| Crystal | Space group | Case | Functional | Remark | Result | observed |
|---|---|---|---|---|---|---|
| purple plague (AuAl2) | Fm-3m | +1% biaxial strain in the (111) plane | BEEF-vdW | - | computed band gap 0.00 eV | unstrained AuAl2 (Fm-3m): band gap 0 eV (a metal, no gap) |
| CdO5RhSr2 | Immm | -1.5% biaxial strain in the (001) plane | DFT-PBEsol | - | volume 13.7 Å³/atom | - |
| CuFePdPt | I-4m2 | - | vdW-DF2 | - | formation energy -0.15 eV/atom | - |
| InNbS3 | P2_1/m | - | r²SCAN-L | - | density of states within about 0.2 eV of the Fermi level 0.209 states/eV per atom | - |
| CSe2 | Cmce | - | HSE06+D3 | - | volume 33.2 Å³/atom | - |
| GeSi5N8 | I-4 | - | evGW0@r²SCAN | - | computed smallest direct gap 6.074 eV | - |
| AlCr3Mo4Nb8 | Pm-3m | on the lattice of Nb8Ta3AlMo4 | DFT-r2SCAN | - | density of states within about 0.4 eV of the Fermi level 0.969 states/eV per atom | - |
| TaPt2Ni | I4/mmm | - | PBEsol+DMFT | - | computed band gap 0.00 eV | - |
| ordered Cd0.75Mg0.125Zn0.125S0.75Se0.25 | Fmm2 | +3.6% biaxial strain in the (010) plane | GLLB-SC | - | computed smallest direct gap 1.833 eV | - |
| L10 AuCu | P4/mmm | +0.8% uniaxial strain along [110] | HSEsol | - | density of states within about 0.2 eV of the Fermi level 0.244 states/eV per atom | - |
| ordered W0.75Mo0.25S2 | Imm2 | - | r²SCAN+rVV10 | - | computed band gap 1.07 eV | W0.75Mo0.25S2 (alloy, P63/mmc): optical gap 1.9 eV (1 layer, reflectance contrast at room temperature) |
| O2Sc | C2/m | - | vdW-DF2 | - | volume 11.3 Å³/atom | - |
| AsB8P6Sb | Amm2 | - | BLYP | - | computed band gap 1.27 eV | - |
| HfNb2P | Cmcm | at 20 GPa | DFT-HSE06 | - | computed band gap 0.00 eV | - |
| B2CaS6Y | R-3 | at 2 GPa | DFT-PBEsol | - | volume 21.3 Å³/atom | - |
| BrCN | I4mm | at 2 GPa | HSE06+D3 | - | lattice constant a 4.889 Å; lattice constant c 5.615 Å; density 2.621 g/cm³; mean distance to the nearest neighbour 1.361 Å; mean distance from the Br site to its first shell of neighbours 1.771 Å | BrCN (Pmmn) at ambient pressure: density 2.005 g/cm³ |
| S6Se2VW3 | P3m1 | - | HSEsol | - | largest spin moment on one atom 1.222 μB | - |
| TiV2W | Immm | -3% biaxial strain in the (100) plane | HSE12s | - | computed band gap 0.00 eV | - |
| Mg3N2 | P-3m1 | +1.5% biaxial strain in the (11-20) plane | DFT-r2SCAN | - | computed smallest direct gap 2.220 eV | unstrained Mg3N2 (anti-bixbyite, Ia-3): band gap 2.8 eV |
| KTaO3 | Pm-3m | +2.25% shear strain between [110] and [001] | DFT-r2SCAN | - | computed smallest direct gap 3.151 eV | unstrained KTaO3 (Pm-3m): smallest direct gap 4.15 eV (295 K, spectroscopic ellipsometry) |
| HgPb3S4 | P4/mmm | - | DFT-HSE06 | - | density of states within about 0.2 eV of the Fermi level 0.029 states/eV per atom | - |
| Cs4SrCaMg2Bi4 | P1 | - | DFT-r2SCAN | - | density 4.935 g/cm³; mean distance to the nearest neighbour 3.373 Å; lattice constant a 10.50 Å; lattice constant b 10.51 Å; lattice constant c 10.73 Å | - |
| BiPZn | P3m1 | - | MACE-MPA-0 (machine-learned potential) | - | volume 22.1 Å³/atom | - |
| AgCoNb5V | Pmm2 | - | DFT-PBEsol | without LO-TO splitting | highest zone-center phonon frequency 292 cm-1 | - |